Q: What does r²SCAN+D3(BJ)-ATM give for a (110) slab of Mg3Sc4Rh (P4/mmm, tetragonal) (d_slab = 11.5 Å) (remark: doubtful: the cells may be in different spin or electronic states, so their differences needn't come from the stated change)?
A: The workfunction is 3.5 eV.

Task: estimate the MACE-MPA-0 (machine-learned potential) result for the (110) surface of Zr3Co2Cu (P4/mmm) (6.7 Å film).
Answer: specific surface energy 1.5 J/m^2

Q: What does DFT-LDA give for a substitutional N impurity at the S site (N_S) in Zr2PS2 (R-3m, rhombohedral) (substitution level 1/14) (remark: doubtful: it includes the strain energy of another functional's geometry)?
A: The energy of substitution is 0.7 eV.

Q: What does DFT (r2SCAN) give for a neutral Nb-on-Si antisite defect (Nb_Si) in NbNi2Si2 (I4/mmm, tetragonal) (25-atom supercell, referenced to the pure elements)?
A: The energy of formation is 3.7 eV.

Task: estimate the rVV10 result for Ag2TcBr6 (R-3, rhombohedral).
Answer: enthalpy of formation -0.6 eV per atom

Q: What does r²SCAN+rVV10 give for the neutral H interstitial (H_i) in HgGaAlS3Se (P1, triclinic) (supercell of 35 atoms)?
A: The calculated largest E_g near the Fermi energy is 2.024 eV and the calculated energy separation between the highest filled and lowest empty states is 0.000 eV.

Q: What does DFT (r2SCAN) give for tungsten digermanide (I4/mmm, tetragonal)?
A: The a is 3.323 Å, the unit-cell edge length c is 8.183 Å, the ρ_calc is 12.10 g/cm^3, the mean NN distance is 2.671 Å and the min. internuclear distance is 2.657 Å.
In the lab, it shows a = 3.32, c = 8.192 Å (powder, diffraction) and a density of 12.1 g/cm³ (MoSi2 type, X-ray density, Ge-rich limit of homogeneity range, X-ray powder diffraction).

Q: What does DFT (PBEsol) give for a neutral Mo-on-Cu antisite defect (Mo_Cu) in MoNiCu (P-6m2, hexagonal) (36-atom supercell, referenced to the pure elements) (remark: doubtful)?
A: The energy of formation is 1.4 eV.

Q: What does DFT (r2SCAN) give for the neutral C interstitial (C_i) in Sc3Pd12Sb (P4/mmm, tetragonal) (32-atom supercell, referenced to the pure elements)?
A: The energy of formation is 1.7 eV.

Q: What does DFT (PBEsol) give for a neutral vacant S site (Va_S) (next to 3 Ga) in AgGa2S3I (P1, triclinic) (supercell of 35 atoms)?
A: The calculated largest E_g near the Fermi energy is 0.683 eV and the calculated energy separation between the highest filled and lowest empty states is 0.683 eV.

Q: What does HISS give for a sheet of IrSF (P3m1) (2 layers)?
A: The calculated E_g (direct) is 3.342 eV.

Q: What does r²SCAN+D3(BJ)-ATM give for a substitutional N impurity at the O site (N_O) (6-fold site) in actinium oxide (P-3m1, trigonal) (substitution level 1/27) (remark: doubtful)?
A: The calculated largest E_g near the Fermi energy is 2.171 eV.

Q: What does r²SCAN+rVV10 give for a substitutional Cu impurity at the Ni site (Cu_Ni) in NiRhF6 (R-3, rhombohedral) (substitution level 1/4)?
A: The net spin magnetic moment per cell is 11 μB and the largest atomic spin magnetic moment is 1.830 μB.

Q: What does DFT (PBEsol) give for a substitutional Zn impurity at the Al site (Zn_Al) (site 3 of 3) in Ca2Ag4Al5 (Fmmm, orthorhombic) (substitution level 1/15)?
A: The energy of substitution is 0.0 eV.

Task: estimate the SCAN+rVV10 result for CsNaMgO2 (C2/c).
Answer: average electron effective mass 0.34 m0

Task: estimate the PET-OMat-S (machine-learned potential) result for a substitutional Ga impurity at the Ge site (Ga_Ge) (6-fold site) in Sn2Ge3STe4 (Cm, monoclinic) (substitution level 1/9).
Answer: energy of substitution -0.3 eV

Q: What does DFT (r2SCAN) give for TaNbPt2Si2 (Pmn2_1, orthorhombic)?
A: The average distance d_avg from Ta to the 13 nearest atoms is 2.897 Å.

Task: estimate the hybrid DFT (HSE06) result for a neutral vacant O site (Va_O) (2-fold site) in NiBi2PtO6 (R3, rhombohedral) (supercell of 30 atoms).
Answer: max. displacement of host atoms 0.265 Å

Task: estimate the hybrid DFT (HSE06) result for a (11-20) slab of CaCu2Al (R3m, rhombohedral) (d_slab = 6.3 Å).
Answer: calculated bandgap 0.0 eV

Q: What does DFT (PBEsol) give for HAlSeO5 (C2/c, monoclinic)?
A: The B_0 is 76 GPa.

Q: What does hybrid DFT (HSE06) give for BaSrFe2Rh2P4 (C222, orthorhombic)?
A: The average volume per atom is 18 Å³/atom.

Q: What does DFT (PBEsol) give for the (100) surface of Na5BrI4 (I4/mmm) (9.0 Å film)?
A: The E_vac − E_CBM is 2.4 eV.

Task: estimate the r²SCAN+D3(BJ) result for Sb substituting for S (site 7 of 7) in Ta2W2S7Se (Cm) (1 in 21).
Answer: density of electronic states g(E) within roughly 0.4 eV on either side of the Fermi level 0.315 states/eV per atom

Q: What does MS1 give for corundum-type titanium(III) oxide (R-3c, rhombohedral)?
A: The enthalpy of formation is -3.0 eV per atom.
Experimentally, Ti2O3 (R-3c) has a formation enthalpy of -1520.9 kJ/mol (β, 298 K).

Q: What does DFT (PBEsol) give for a substitutional Ni impurity at the Cu site (Ni_Cu) in hexagonal β-CuCNS (substitution level 1/8)?
A: The energy of substitution is 0.4 eV.

Task: estimate the r²SCAN+D3(BJ) result for a substitutional Sc impurity at the Ge site (Sc_Ge) in germanium disulfide (P4_2/nmc, tetragonal) (substitution level 1/8) (remark: doubtful: the moment doesn't fit the electron count, so bands are partly filled on this k-mesh).
Answer: net spin magnetic moment per cell 0.777 μB and largest atomic spin magnetic moment 0.100 μB

Task: estimate the DFT-LDA result for a substitutional Pb impurity at the Mg site (Pb_Mg) in MgPt2 (I4_1/amd, tetragonal) (substitution level 1/8).
Answer: density of electronic states g(E) within roughly 0.4 eV on either side of the Fermi level 0.456 states/eV per atom

Task: estimate the DFT (r2SCAN) result for Y3AgCu2 (P4/mmm).
Answer: enthalpy of formation -0.3 eV per atom

Q: What does HISS+SOC give for a (110) slab of VMo (Pm-3m, cubic) (d_slab = 12.9 Å)?
A: The density of electronic states g(E) within roughly 0.2 eV on either side of the Fermi level is 0.581 states/eV per atom.

Task: estimate the DFT (r2SCAN) result for a neutral Ge-on-Sn antisite defect (Ge_Sn) (site 1 of 2) in Ge2Si5C5Sn2 (R3m, rhombohedral) (42-atom supercell, referenced to the pure elements).
Answer: energy of formation -0.8 eV

Task: estimate the hybrid DFT (HSE06) result for a (001) slab of trinickel phosphide (Cmcm, orthorhombic) (d_slab = 13.1 Å).
Answer: workfunction 4.1 eV

Q: What does vdW-DF-cx give for Zn3As2O8 (P-1, triclinic)?
A: The average electron effective mass is 0.32 m0.